crystal & symmetry & case & functional & result & lab value \\
\hline
tetragonal hafnium zirconate (HfZrO4) & P-4m2 & biaxially strained by +1.2% in the (100) plane & HSE06@PBE & computed E_g (direct) 6.328 eV & - \\
monoclinic TaVO5 & P21/m & -0.5% uniaxial deformation along [100] & PET-OMat-S (machine-learned potential) & volume 13 Å³ per atom & unstrained TaVO5 (Pnma): volume 16.19 Å³/atom (diffraction) \\
La4CrGa6Ge6 & Im-3m & - & DFT-PBE & net magnetic moment μ 0.1 Bohr magnetons per atom & - \\
monoclinic SrHfNi4Si4 & C2/m & biaxially strained by +1.5% in the (010) plane & DFT-PBEsol & N(E) within ~0.2 eV of E_F 0.656 states/eV per atom; elastic strain energy 4.983 meV per atom; mean in-plane stress (negative in compression) 3.619 GPa & - \\
rhombohedral cadmium metastannate (CdSnO3) & R32 & biaxially strained by -3% in the (11-20) plane & PBE0@PBE & computed bandgap energy 2.7 eV & unstrained CdSnO3 (Pnma): optical gap 3.0 eV (at an unstated temperature) \\
tetragonal MgLaLuO4 & I4mm & pressure: 12 GPa & DFT (r2SCAN) & computed bandgap energy 3.3 eV & - \\
tetragonal GaAlP2 & P-4m2 & -1.5% uniaxial deformation along [100] & SevenNet-0 (machine-learned potential) & elastic strain energy 1.204 meV per atom; stress along the uniaxial loading direction (positive for tension) -1.224 GPa & - \\
wurtzite indium monoantimonide & - & biaxially strained by -0.5% in the (0001) plane & DFT-PBEsol & lattice parameter along the a axis 4.577 Å; c lattice constant 7.588 Å; density 5.708 g/cm³; mean nearest-neighbour (NN) spacing 2.813 Å; minimum first-shell coordination distance d_min of In 2.813 Å; maximum first-shell In–neighbour separation r_max 2.828 Å & InSb (P63mc): a = 4.571, c = 7.522 Å (nanostructure, X-ray diffraction); unstrained InSb (F-43m): density 5.77 g/cm³ (300 K) \\